Simulation summary

Task: estimate the LAK result for Sc₂CAs (space group P6₃/mmc, hexagonal).
Answer: atomic volume 16.7 Å³/atom

Task: estimate the DFT-LDA result for Zn₂LaSrSb₂ (space group P3̄m1, trigonal).
Answer: atomic volume 25.4 Å³/atom

Q: What does GGA-PBEsol give for TiTe (space group P-6m2)?
A: The Debye temperature from elastic wave velocities is 370.4 K.

Q: What does r²SCAN give for In2S2Te (space group I41md)?
A: The average nearest-neighbour interatomic distance is 2.532 angstrom, the a-axis length is 7.622 angstrom, the lattice parameter c is 11.08 angstrom and the avg. NN distance at the In site (4 neighbors) is 2.576 angstrom.

Q: What does DD-r2SCANH give for TaBiO₄ (space group C2, monoclinic)?
A: The strong optical absorption onset E_onset at 10 μm⁻¹ is 5.302 eV, the 589 nm reflectivity is 13.66 %, the RI at 589 nm is 2.172, the k at 589 nm is 0.000, the RI at 193 nm is 2.880 and the k at 193 nm is 1.436.

Q: What does GGA-PBEsol give for TiBi₂PbO₆ (space group R3, rhombohedral) (remark: without LO-TO splitting)?
A: The highest Γ-point phonon frequency is 605 1/cm.

Q: What does DD-r2SCANH give for InAlGaB₂N₅ (space group Cm, monoclinic) (-1.6% equibiaxial strain in (001))?
A: The calculated band gap is 3.69 eV.

Q: What does HSE give for L21 GaCo₂Ta (remark: without LO-TO splitting)?
A: The highest Γ-point phonon frequency is 237 1/cm.

In experiments on IrTi (P4/mmm), a = 2.925, c = 3.446 Å (diffraction).
Task: estimate the r²SCAN result for tetragonal IrTi.
Answer: ρ_calc 13.36 g cm⁻³, average nearest-neighbour interatomic distance 2.703 angstrom, a-axis length 2.933 angstrom, lattice parameter c 3.469 angstrom and avg. NN distance at the Ir site (12 neighbors) 2.780 angstrom

Task: estimate the GGA-PBEsol result for GeSe₂ (space group I4̄2d, tetragonal) ((110)-plane biaxial strain: +3%, cell clamped out of plane).
Answer: ΔE vs. the undeformed cell 7.176 meV/atom and half-trace of the in-plane stress tensor (compression negative) 1.333 GPa

Task: estimate the AM05 result for Sn₃AgBa (space group I4mm, tetragonal).
Answer: E_f -0.46 eV/atom

Q: What does r2SCAN+SOC give for SnNi₂La (space group R3̄m, rhombohedral)?
A: The density of states within about 0.2 eV of the Fermi energy is 0.799 states/eV per atom and the avg. Fermi velocity vF is 3.741 10⁵ m/s.

Task: estimate the GGA-PBEsol result for GaZnCaSr (space group F4̄3m, cubic).
Answer: density of states within about 0.2 eV of the Fermi energy 0.654 states/eV per atom, polycrystalline shear modulus in the Voigt-Reuss-Hill approximation 22.66 GPa, E_VRH 56.06 GPa, single-crystal elastic constant C11 53.16 GPa, single-crystal elastic constant C12 26.72 GPa and single-crystal elastic constant C44 32.51 GPa

Q: What does HSEsol give for Zn₂Sc (space group Imma, orthorhombic) (in the TmZn₂ lattice)?
A: The calculated band gap is 0.00 eV.

Task: estimate the DFT-LDA result for CaHAs (space group Pnma, orthorhombic).
Answer: effective mass of electrons 0.42 m_0

Q: What does r²SCAN give for Al3Ni2 (space group Immm) (-1% biaxial strain in the (100) plane)?
A: The longest Al bond length in the first coordination shell is 3.037 angstrom and the ε⊥ (normal to the (100) plane) is 0.951 %.